Simulation summary

Ni2W (space group C2/m, No. 12) was studied in PET-OMat-S (machine-learned potential), where its lowest optical phonon frequency at Γ (imaginary shown as negative) equals 127.5 cm^-1. Within PBEsol+DMFT, Fe7Co (space group Fm-3m, No. 225) is found to have a largest local d moment surviving at long times in the paramagnet of 0.709 μB, a largest unscreened (instantaneous) d-shell local moment of 1.951 μB and a quasiparticle mass renormalisation of 1.953. Within PBEsol, Sc3Se2S2 (space group C2/m, No. 12) is found to have an atomic volume of 22 A^3/atom. Within PBEsol, Cu4Ni3Rh (space group I4/mmm, No. 139) (at 20 GPa) is found to have a net spin moment of 0.1 μB per atom. WMoRuCu (space group Pmm2) (at 5 GPa) was studied in r2SCAN, where its maximum first-shell bond length around tungsten equals 2.742 Å and its volume change equals -1.749 %. Within r²SCAN-L, CuCoRhW (space group F-43m, No. 216) (on the lattice of NbRhCoCu) is found to have a theoretical band gap Eg of 0.0 eV. Within PBEsol, Ba4AsS3 (space group Pm-3m) is found to have a bulk modulus B of 43 GPa. Within PBEsol, BaZrF6 (space group Fm-3m) is found to have an energy at which optical absorption first reaches 10 per micrometre of 7.440 eV, an optical reflectivity at a wavelength of 589 nm of 3.199 %, a 589 nm refractive index of 1.436, an absorption index k at 589 nm of 0.000, a 193 nm refractive index of 1.664 and an absorption index k at 193 nm of 0.000. Within PBEsol, V2MgCaO7 (space group C2, No. 5) is found to have an atomic volume of 13 A^3/atom. Experimentally, V2MgCaO7 (P21/c) has a volume of 12.36 Å³/atom (diffraction). Within MACE-MPA-0 (machine-learned potential), Cd2MgTe3 (space group Cc, No. 9) (+1% uniaxial strain along [010]) is found to have an E(ε) − E(0) of 0.362 meV/atom and a longitudinal stress in uniaxial tension (+) or compression (−) of 0.322 GPa. Within TM, Ta5Si2C7 (space group R3m, No. 160) (on the lattice of Ge5Si2C7) is found to have a near-Fermi-level density of states (DOS, window half-width ≈ 0.4 eV) of 0.672 states/eV per atom. AuTa4C2P (space group P-6m2, No. 187) was studied in PBEsol, where its atomic volume equals 14 A^3/atom. Pt2Ni3Pb4 (space group P3m1) (on the lattice of Pt2Ni3Sn4) was studied in MACE-MPA-0 (machine-learned potential), where its elastic stiffness c44 equals 55.68 GPa, its VRH Poisson's ratio equals 0.374, its isotropic aggregate VP equals 3.852 km/s, its transverse wave speed cT in a polycrystalline solid equals 1.726 km/s and its θD from elastic constants equals 220.6 K. Within GW (G0W0@PBE), ordered Sc0.5Ga0.5N (space group P3m1, No. 156) (at 6 GPa) is found to have a theoretical band gap Eg of 3.3 eV. PdMnFe2 (space group Fm-3m, No. 225) was studied in PBEsol, where its θD from elastic constants equals 379.5 K. Al5Rh2Nb (space group Cm, No. 8) was studied in PET-OMAD-S (machine-learned potential), where its atomic volume equals 15 A^3/atom.